Calculated properties

Task: estimate the DFT (r2SCAN) result for α-titanium monoxide (space group C2/m, #12).
Answer: density of electronic states g(E) within roughly 0.2 eV on either side of the Fermi level 0.356 states/eV per atom

Q: What does PW91 give for FePtGa2 (space group P4/mmm) (remark: doubtful)?
A: The density of electronic states g(E) within roughly 0.2 eV on either side of the Fermi level is 0.316 states/eV per atom.

Task: estimate the DFT (LDA) result for orthorhombic ordered Hf0.5Ti0.5N(001) surface (space group Pmmn, #59) (5.3 Å thick film).
Answer: density of electronic states g(E) within roughly 0.2 eV on either side of the Fermi level 0.385 states/eV per atom

Task: estimate the DFT (r2SCAN) result for hexagonal HfMnGe(10-10) surface (space group P-62m, #189) (5.7 Å thick film).
Answer: density of electronic states g(E) within roughly 0.2 eV on either side of the Fermi level 0.713 states/eV per atom, DOS spin polarization near EF 18.76 % and maximum spin magnetic moment on a single atom 3.404 μ_B

Q: What does DFT (PBE) give for tetragonal Fe3Ni2(110) surface (space group I4/mmm, #139) (7.1 Å thick film)?
A: The density of electronic states g(E) within roughly 0.2 eV on either side of the Fermi level is 1.049 states/eV per atom, the DOS spin polarization near EF is -68.00 % and the maximum spin magnetic moment on a single atom is 2.975 μ_B.

Q: What does revPBE give for trigonal NiCu2Al3 (space group P-3m1, #164)?
A: The density of electronic states g(E) within roughly 0.2 eV on either side of the Fermi level is 0.204 states/eV per atom.

Task: estimate the DFT (PBE) result for monoclinic CoNiSi2(001) surface (space group P21, #4) (4.5 Å thick film).
Answer: density of electronic states g(E) within roughly 0.2 eV on either side of the Fermi level 0.564 states/eV per atom

When AlFe (Pm-3m) is measured, the ordered moment is 0 μB (for Fe).
Task: estimate the DFT (PBEsol) result for cubic AlFe (space group Pm-3m, #221).
Answer: density of electronic states g(E) within roughly 0.2 eV on either side of the Fermi level 1.082 states/eV per atom, mean carrier speed at the Fermi energy 3.207 10⁵ m/s, DOS spin polarization near EF -73.36 % and maximum spin magnetic moment on a single atom 0.686 μ_B

Q: What does DFT (PBEsol) give for cubic PtAg3 (space group Pm-3m, #221)?
A: The density of electronic states g(E) within roughly 0.2 eV on either side of the Fermi level is 0.337 states/eV per atom and the mean carrier speed at the Fermi energy is 8.463 10⁵ m/s.

Task: estimate the DFT (PBE) result for the (101) surface of CuO (space group P42/mmc) (5.1 Å film).
Answer: density of electronic states g(E) within roughly 0.2 eV on either side of the Fermi level 0.676 states/eV per atom

Task: estimate the DFT (PBE) result for the (11-20) surface of hcp Rh (space group P63/mmc) (6.8 Å film).
Answer: density of electronic states g(E) within roughly 0.2 eV on either side of the Fermi level 1.998 states/eV per atom

Q: What does DFT (r2SCAN) give for orthorhombic TaMoCo2 (space group Pmmm, #47)?
A: The density of electronic states g(E) within roughly 0.2 eV on either side of the Fermi level is 0.833 states/eV per atom and the mean carrier speed at the Fermi energy is 4.407 10⁵ m/s.

Task: estimate the DFT (PBEsol) result for orthorhombic WMo2(100) surface (space group Fmmm, #69) (4.7 Å thick film).
Answer: density of electronic states g(E) within roughly 0.2 eV on either side of the Fermi level 1.493 states/eV per atom

Task: estimate the DFT (r2SCAN) result for L12 La3In(111) surface (8.8 Å thick film).
Answer: density of electronic states g(E) within roughly 0.2 eV on either side of the Fermi level 1.212 states/eV per atom

Q: What does DFT (PBE) give for hexagonal RuIr (space group P-6m2, #187)?
A: The density of electronic states g(E) within roughly 0.2 eV on either side of the Fermi level is 0.910 states/eV per atom and the mean carrier speed at the Fermi energy is 5.352 10⁵ m/s.

Q: What does DFT (PBE) give for the (11-20) surface of rhombohedral Bi (space group R-3m) (9.2 Å film) (remark: doubtful)?
A: The density of electronic states g(E) within roughly 0.2 eV on either side of the Fermi level is 0.247 states/eV per atom.

Q: What does PBE+rVV10L give for monoclinic NbWS2Se2 (space group Cm, #8)?
A: The density of electronic states g(E) within roughly 0.2 eV on either side of the Fermi level is 0.495 states/eV per atom.

Task: estimate the DFT (PBE) result for rhombohedral Zr3NbC4(11-20) surface (space group R-3m, #166) (6.6 Å thick film).
Answer: density of electronic states g(E) within roughly 0.2 eV on either side of the Fermi level 0.389 states/eV per atom

Q: What does LDA (VWN) give for the (110) surface of Cu (space group Fm-3m) (3.8 Å film) (remark: doubtful)?
A: The density of electronic states g(E) within roughly 0.2 eV on either side of the Fermi level is 0.313 states/eV per atom.

Task: estimate the DFT (PBEsol) result for h-zirconium ruthenium phosphide.
Answer: density of electronic states g(E) within roughly 0.2 eV on either side of the Fermi level 0.605 states/eV per atom

Task: estimate the DFT (PBEsol) result for the (100) surface of Fe2GaN (space group P21) (8.1 Å film).
Answer: density of electronic states g(E) within roughly 0.2 eV on either side of the Fermi level 0.688 states/eV per atom, DOS spin polarization near EF -32.24 % and maximum spin magnetic moment on a single atom 2.200 μ_B

Q: What does revPBE give for the (10-10) surface of CoZn (space group P6/mmm) (7.1 Å film)?
A: The density of electronic states g(E) within roughly 0.2 eV on either side of the Fermi level is 0.917 states/eV per atom, the DOS spin polarization near EF is -66.37 % and the maximum spin magnetic moment on a single atom is 1.492 μ_B.

Task: estimate the DFT (LDA) result for cubic RhAl3(111) surface (space group Pm-3m, #221) (17.7 Å thick film).
Answer: density of electronic states g(E) within roughly 0.2 eV on either side of the Fermi level 0.283 states/eV per atom

Q: What does DFT (PBE) give for orthorhombic ordered MoGe0.5Si1.5 (space group Amm2, #38) (remark: doubtful)?
A: The density of electronic states g(E) within roughly 0.2 eV on either side of the Fermi level is 0.095 states/eV per atom.